{"formula": "GaAl3N4", "sg": "Pm", "case": "-1% biaxial strain parallel to (010)", "xc": "DFT (LDA)", "theoretical band gap [eV]": 3.77, "observed": "Al0.75Ga0.25N (alloy, wurtzite, P63mc): band gap = 5.25 eV (film, 300 K, deep-UV photoluminescence)"}
{"formula": "cubic CaTiO3", "xc": "PBE+SOC", "theoretical band gap [eV]": 1.91, "observed": "CaTiO3 (orthorhombic perovskite, Pnma): band gap = 3.46 eV"}
{"formula": "AlGaAs2", "sg": "P-4m2", "xc": "GW (G0W0@PBE)", "theoretical band gap [eV]": 1.78}
{"formula": "Pb3Zn3S5Se", "sg": "P3m1", "xc": "DFT-PBEsol", "theoretical band gap [eV]": 0.53}
{"formula": "MgZn4O5", "sg": "R3m", "case": "-1.5% biaxial strain in the (0001) plane", "xc": "DFT-PBE", "theoretical band gap [eV]": 0.93, "observed": "Mg0.2Zn0.8O (wurtzite, P63mc): band gap = 3.58 eV (film, 300 K, UV-Vis transmittance and reflectance)"}
{"formula": "Sr2ZrNbO6", "sg": "I4/m", "case": "+1.2% biaxial strain parallel to (100)", "xc": "DFT-PBE", "theoretical band gap [eV]": 0.00}
{"formula": "LuTaO4", "sg": "P-4m2", "xc": "HSE06@PBE", "theoretical band gap [eV]": 4.52}
{"formula": "Pd3Ni3GeSi2", "sg": "P-6", "case": "+0.8% biaxial strain in the (0001) plane", "xc": "DFT-PBEsol", "theoretical band gap [eV]": 0.00}
{"formula": "BN", "sg": "P-6m2", "case": "-1.5% biaxial strain parallel to (0001)", "xc": "DFT (LDA)", "theoretical band gap [eV]": 4.28, "observed": "unstrained BN (P-6m2): optical gap = 6.04 eV (deep-UV cryogenic micro-photoluminescence of the exciton)"}
{"formula": "Au3Cu3Sn2", "sg": "P-6m2", "case": "+2% biaxial strain parallel to (0001)", "xc": "revPBE+SOC", "theoretical band gap [eV]": 0.00}
{"formula": "Li2GaAlGe2", "sg": "R3m", "xc": "DFT-PBE", "remark": "doubtful: the gap is so narrow that the bands may be crossed or inverted", "theoretical band gap [eV]": 0.06}
{"formula": "In2Ga3N5", "sg": "R3m", "case": "under biaxial strain of -3.6% in the (0001) plane, other dimensions fixed", "xc": "DFT-PBEsol", "remark": "doubtful: the gap is so narrow that the bands may be crossed or inverted", "theoretical band gap [eV]": 0.14, "observed": "In2Ga3N5 (alloy, P63mc): band gap = 2.05 eV (film, optical transmission)"}
{"formula": "Li2ZnOSe", "sg": "P4/mmm", "case": "+2.4% uniaxial strain along [100], other dimensions held", "xc": "DFT-PBE", "remark": "doubtful: the gap is so narrow that the bands may be crossed or inverted", "theoretical band gap [eV]": 0.14}
{"formula": "InGa3O6", "sg": "Cm", "xc": "PW91", "theoretical band gap [eV]": 1.54, "observed": "(In0.25Ga0.75)2O3 (alloy): band gap = 4.55 eV (PLD film)"}
{"formula": "cubic HgTe", "sg": "F-43m", "case": "lattice fixed to that of CdTe", "xc": "DFT-HSE06", "theoretical band gap [eV]": 0.00, "observed": "unstrained HgTe (F-43m): band gap = 0.0 eV (300 K)"}
{"formula": "Rb2PdAgF6", "sg": "I4/mmm", "case": "under uniaxial strain of -3% in the [001] direction, other dimensions fixed", "xc": "DFT-PBE", "theoretical band gap [eV]": 0.00}
{"formula": "GeSiCSn", "sg": "R3m", "case": "[0001] axis strained uniaxially by -2%", "xc": "DFT (LDA)", "theoretical band gap [eV]": 0.00}
{"formula": "NaCl-type ZrB", "sg": "Fm-3m", "case": "lattice fixed to that of ZrC", "xc": "DFT (LDA)", "theoretical band gap [eV]": 0.00, "observed": "unstrained ZrB (cubic, Fm-3m): band gap = 0 eV (a metal, no gap)"}
{"formula": "B2AlAs3", "sg": "Imm2", "xc": "DFT-r2SCAN", "theoretical band gap [eV]": 0.82}
{"formula": "Ba2Al4AsP3", "sg": "P21", "case": "-1.5% uniaxial strain along [100], other dimensions held", "xc": "DFT-HSE06", "theoretical band gap [eV]": 1.56}
{"formula": "Mn6ZnGeC2", "sg": "P4/mmm", "xc": "AM05", "theoretical band gap [eV]": 0.00}
{"formula": "GeHfN2", "sg": "R-3m", "xc": "PBE0", "theoretical band gap [eV]": 1.37}
{"formula": "vacancy-ordered double perovskite Cs2SnCl6", "sg": "Fm-3m", "case": "+1.5% biaxial strain in the (001) plane, other dimensions held", "xc": "HSE06@PBE", "theoretical band gap [eV]": 4.06, "observed": "unstrained Cs2SnCl6 (Fm-3m): optical gap = 4.66 eV (diffuse reflectance)"}
{"formula": "LiSbZr2Se6", "sg": "Pmm2", "case": "at a pressure of 2 GPa", "xc": "DFT-PBEsol", "theoretical band gap [eV]": 0.20}
{"formula": "WMoN2", "sg": "Pmc2_1", "case": "under biaxial strain of +3% in the (100) plane, other dimensions fixed", "xc": "DFT-r2SCAN", "theoretical band gap [eV]": 0.00}
{"formula": "BaCd2P2", "sg": "P-3m1", "case": "under biaxial strain of +1.6% in the (0001) plane, other dimensions fixed", "xc": "DFT-HSE06", "theoretical band gap [eV]": 1.09, "observed": "unstrained BaCd2P2 (P-3m1): band gap = 1.46 eV (powder, photoluminescence)"}
{"formula": "Mg2HfSiO6", "sg": "R3", "case": "[0001] axis strained uniaxially by +2.4%", "xc": "DFT-PBE", "theoretical band gap [eV]": 4.78}
{"formula": "Li2TaNbO6", "sg": "R3", "case": "+1.6% uniaxial strain along [0001]", "xc": "DFT-PBE", "theoretical band gap [eV]": 3.50}
{"formula": "BaSrZr2O6", "sg": "P4/mmm", "xc": "LAK", "theoretical band gap [eV]": 3.87}
{"formula": "Ge3Si", "sg": "C2/m", "xc": "rev-vdW-DF2", "remark": "doubtful: the gap is so narrow that the bands may be crossed or inverted", "theoretical band gap [eV]": 0.11}
{"formula": "alpha-GaPO4", "sg": "P3121", "case": "+1.2% biaxial strain in the (0001) plane", "xc": "HSE06@PBE", "theoretical band gap [eV]": 6.76, "observed": "unstrained GaPO4 (P3121): band gap = 7.1 eV"}
{"formula": "GeBi4Te7", "sg": "P-3m1", "xc": "DFT-PBE", "theoretical band gap [eV]": 0.39, "observed": "band gap = 0.22 eV (0 K, intrinsic conductivity against temperature)"}